When Na3PO4 (I-42m) is calculated with DFT-LDA, the volume per atom is 13.0 A^3/atom.
When monoclinic Pb2S4Si (P21/m) is calculated with vdW-DF2, the volume per atom is 27.8 A^3/atom. As measured, Pb2S4Si (P21/c) has a volume of 24.43 Å³/atom (diffraction).
When monoclinic PtV (P21/m) is calculated with HSE06 hybrid DFT, the volume per atom is 13.8 A^3/atom. As measured, PtV (P4/mmm) has a volume of 14.08 Å³/atom (diffraction).
When Ti3Si (I4/mmm) is calculated with BEEF-vdW, the volume per atom is 15.7 A^3/atom.
We ran BEEF-vdW on trigonal MoSe3TeZr (P3m1) and found that its volume per atom is 25.6 A^3/atom.
When Janus SnSSe (P3m1) (+2% uniaxial strain along [11-20]) is calculated with rev-vdW-DF2, the volume per atom is 24.9 A^3/atom.
When HfZrAu4Cu2Zn4 (C2/m) is calculated with HSE06 hybrid DFT, the volume per atom is 16.6 A^3/atom.
We ran HSE06 hybrid DFT on trigonal Cu2Ga3 (P-3m1) (ε_[0001] = +1.5%, uniaxial) and found that its volume per atom is 15.5 A^3/atom.
When monoclinic Pb5SeTe4 (C2/m) (+3% equibiaxial strain in (010)) is calculated with DFT-LDA, the volume per atom is 33.0 A^3/atom.
We ran LAK on L12 TaCo3 (Pm-3m) (+2.4% biaxial strain in the (111) plane) and found that its volume per atom is 12.7 A^3/atom. In the lab, unstrained TaCo3 (Pm-3m) shows a volume of 12.36 Å³/atom (diffraction).
We ran PET-OMat-S (machine-learned potential) on cubic AlCo2Ga (Fm-3m) and found that its volume per atom is 11.8 A^3/atom.
We ran HSE06 hybrid DFT on LuAgO (P4/nmm) and found that its volume per atom is 17.9 A^3/atom.
We ran HSE06 hybrid DFT on ZrNbAl4 (F-43m) (+0.5% biaxial strain in the (001) plane) and found that its volume per atom is 16.7 A^3/atom.
When monoclinic CaCu2Sn2 (C2/m) (ε_[001] = -0.5%, uniaxial) is calculated with HSE06 hybrid DFT, the volume per atom is 21.4 A^3/atom.
We ran r2SCAN+D3(BJ) on F (R-3m) (at 4 GPa) (remark: doubtful: two programs disagree under rVV10) and found that its volume per atom is 11.3 A^3/atom.
We ran r2SCAN+D4 on 10H-CSi (P3m1) (P = 8 GPa) and found that its volume per atom is 9.9 A^3/atom. Experiment gives CSi (P3m1) at ambient pressure a volume of 10.34 Å³/atom (diffraction).
When monoclinic AlGaO8V2 (Cm) is calculated with HSE06 hybrid DFT, the volume per atom is 11.0 A^3/atom.
When RuPb4P4 (P1) is calculated with BLYP, the volume per atom is 29.0 A^3/atom.
When tetragonal Al2TiW2 (P4/mbm) is calculated with r2SCAN meta-GGA, the volume per atom is 15.4 A^3/atom.
We ran DFT (PBEsol) on Sr2Se3 (I41md) (at 1 GPa) and found that its volume per atom is 26.4 A^3/atom.
We ran optB88-vdW on tetragonal Mg3Se5Zn2 (I-4m2) (ε_[110] = +2%, uniaxial) and found that its volume per atom is 25.5 A^3/atom.
When stannite CdCu2Se4Sn (I-42m) is calculated with MACE-MPA-0 (machine-learned potential), the volume per atom is 25.4 A^3/atom. When it is measured, the volume is 24.26 Å³/atom (diffraction).
We ran MACE-MPA-0 (machine-learned potential) on rhombohedral CGe6Si (R3m) (ε_[0001] = +0.5%, uniaxial) and found that its volume per atom is 20.2 A^3/atom.
We ran MS1 on tetragonal Ge2Ni2PdRu (P4mm) and found that its volume per atom is 12.9 A^3/atom.
When trigonal Se (P = 6 GPa) is calculated with rev-vdW-DF2, the volume per atom is 21.7 A^3/atom. When Se (P3121) at ambient pressure is measured, the volume is 27.26 Å³/atom (diffraction).
We ran r2SCAN+rVV10 on SnWS4 (P1) and found that its volume per atom is 21.0 A^3/atom.
We ran SCAN on cubic BiInO2Y6 (Fm-3m) and found that its volume per atom is 21.8 A^3/atom.
When tetragonal AlGa2LaMg (I-4m2) is calculated with DFT-LDA, the volume per atom is 20.3 A^3/atom.
When tetragonal LiNi2P2 (I4/mmm) is calculated with DFT (PBEsol), the volume per atom is 12.6 A^3/atom. When it is measured, the volume is 13.04 Å³/atom (diffraction).
We ran r2SCAN meta-GGA on SrMgZn2Ge2 (P-3m1) (-0.8% biaxial strain in the (0001) plane) and found that its volume per atom is 20.6 A^3/atom.
When rhombohedral NbSe6SnZr (R3) is calculated with r2SCAN+rVV10, the volume per atom is 25.4 A^3/atom.
When rhombohedral O12Sc6W (R-3) is calculated with HSE06 hybrid DFT, the volume per atom is 11.3 A^3/atom. As measured, it has a volume of 11.64 Å³/atom (diffraction).